DFT results

formula; symmetry; case; functional; remark; result; experiment
AlAsGaSb; Pmm2; -; SevenNet-0 (machine-learned potential); without LO-TO splitting; highest phonon wavenumber at q = 0 (without LO–TO splitting) 302 cm-1; -
O3SnZr2; P-6m2; using the Zr2PbO3 cell parameters; r2SCAN meta-GGA; -; mean density of states in a window of roughly ±0.2 eV centred on EF 0.567 states/eV per atom; -
BaHfO6Sc2; P4/mmm; -; DFT (PBEsol); -; volume per atom 12.6 Å³ per atom; -
Heusler Co2FeSi; -; (001)-plane biaxial strain: +0.5%; DFT (PBE); -; "Fermi velocity averaged over the Fermi surface 2.941 10⁵ m/s; largest local magnetic moment (spin contribution) 2.841 μ_B"; unstrained Co2FeSi (L2_1 full Heusler, Fm-3m): ordered moment = 2.6 μB (for Fe, 300 K, XMCD at L2)
rutile-type O2Te; -; -; DFT (PBE); -; "elastic stiffness c44 48.45 GPa; Poisson's ratio (Hill) 0.347"; O2Te (P41212): Poisson's ratio = 0.33
Mg5Pb; R32; -; EAM (force field); -; volume per atom 23.7 Å³ per atom; -
CGeSi6; Cm; -; rSCAN; -; theoretical energy gap 0.00 eV; -
spinel GeNi2O4; -; NSP calculation; PBE0; -; theoretical energy gap 0.00 eV; -
AlGaP2; P-4m2; using the GaAlAs2 cell parameters; PET-OMAD-S+D3(BJ) (machine-learned potential); -; "G_VRH 42.17 GPa; polycrystalline Young's modulus (Hill) 99.42 GPa; elastic stiffness c11 114.7 GPa; elastic stiffness c12 8.89 GPa; elastic stiffness c13 31.27 GPa; elastic stiffness c33 92.31 GPa"; -
HfMoN2; P-6m2; -; optB88-vdW; -; frequency of the lowest Γ-point optical mode (negative values denote imaginary frequencies) 81.88 cm-1; -
MoSi8Ti2Zr; C222; -; DFT (PBE); -; longest Zr bond length in the first coordination shell 2.858 angstrom; -
MgO6Sn5; Cm; +0.8% [010] uniaxial strain; r2SCAN meta-GGA; -; theoretical lowest direct band-gap energy E_dir 1.709 eV; -
MnNi2Pt; Pmm2; (001)-plane biaxial strain: +1%; DFT (PBEsol); -; "mean density of states in a window of roughly ±0.2 eV centred on EF 1.063 states/eV per atom; Fermi velocity averaged over the Fermi surface 2.415 10⁵ m/s; spin polarisation in the vicinity of the Fermi level -18.06 %; largest local magnetic moment (spin contribution) 3.492 μ_B; energy difference ΔE with respect to the unstrained lattice 1.990 meV per atom; mean in-plane stress σ∥ (positive = tensile) 2.846 GPa"; -
Sc2Ge2Te5; P-3m1; at 2 GPa; GW (G0W0@PBE); -; theoretical lowest direct band-gap energy E_dir 0.844 eV; -
AlO4V; I-4m2; (100)-plane biaxial strain: +0.5%; DFT (PBE); doubtful; directionally averaged hole effective mass (harmonic mean) 1.969 m0; -
RbSrFe4As4; C2/m; on the lattice of KSrFe4As4; DFT (PBEsol); -; "mean distance to the closest neighbouring atom 2.476 angstrom; mean Rb-site bond distance (CN = 20) 3.526 angstrom"; -
O5TaV; P21/m; -; DFT (PBEsol); doubtful; conduction-band effective mass 2.95 m0; -
CoLa2MnSi2; P-4m2; (001)-plane biaxial strain: -1%; DFT (PBE); -; net magnetization 0.20 μ_B/atom; -
PdAs2; Pa-3; -; WC; without LO-TO splitting; highest phonon wavenumber at q = 0 (without LO–TO splitting) 260 cm-1; -
PW; P63/mmc; -; PET-OMat-S (machine-learned potential); -; volume per atom 14.6 Å³ per atom; PW (Pnma): volume = 14.39 Å³/atom (diffraction)
CdSnO3; C2/m; +0.8% biaxial strain in the (100) plane; DFT (PBEsol); -; "length of lattice vector a 11.91 angstrom; b-axis lattice constant 3.283 angstrom; lattice parameter c 7.398 angstrom; mass density 6.690 g/cm3; mean distance to the closest neighbouring atom 2.060 angstrom; min. O–1NN distance 2.003 angstrom"; unstrained CdSnO3 (perovskite type, Pnma): density = 7.615 g/cm³ (X-ray cell volume)
InLiO2; I41/amd; (001)-plane biaxial strain: +1.2%; PET-OMAD-S (machine-learned potential); -; volume per atom 11.0 Å³ per atom; -
In; Fm-3m; -; DFT (PBE); -; volume per atom 27.8 Å³ per atom; In (I4/mmm): volume = 26.14 Å³/atom (diffraction)
NbO8V2W; Cmm2; (100)-plane biaxial strain: +2.4%; LAK; -; net magnetization 0.25 μ_B/atom; -
B2 AuZn; Pm-3m; -; WC; -; volume per atom 15.4 Å³ per atom; volume = 16.23 Å³/atom (diffraction)
AsGa3N2Sb2; Cm; -; SCAN; -; theoretical energy gap 0.00 eV; -
MgTe2Zn; R3m; -; DFT (PBEsol); -; "length of lattice vector a 4.401 angstrom; lattice parameter c 21.83 angstrom; mass density 4.693 g/cm3; mean distance to the closest neighbouring atom 2.667 angstrom"; -
Fe3GeSn; R3m; (0001)-plane biaxial strain: -2.25%; DFT (PBE); -; "length of lattice vector a 5.067 angstrom; lattice parameter c 19.57 angstrom; mass density 8.219 g/cm3; mean distance to the closest neighbouring atom 2.519 angstrom; min. Sn–1NN distance 2.543 angstrom; longest Sn bond length in the first coordination shell 2.788 angstrom"; -
Co2Fe2Ni3Pt; P4mm; -3% [001] uniaxial strain; DFT (PBEsol); -; "mean density of states in a window of roughly ±0.2 eV centred on EF 0.752 states/eV per atom; spin polarisation in the vicinity of the Fermi level -52.91 %; largest local magnetic moment (spin contribution) 2.881 μ_B"; -
Li2PdO2; Immm; +3% biaxial strain in the (100) plane, other dimensions held; PW91; -; theoretical energy gap 1.09 eV; -
GeMgN2; P-6m2; -; PET-OMat-S (machine-learned potential); without LO-TO splitting; highest phonon wavenumber at q = 0 (without LO–TO splitting) 621 cm-1; -
HfZn; Pm-3m; -; PET-OMat-S (machine-learned potential); -; volume per atom 18.0 Å³ per atom; -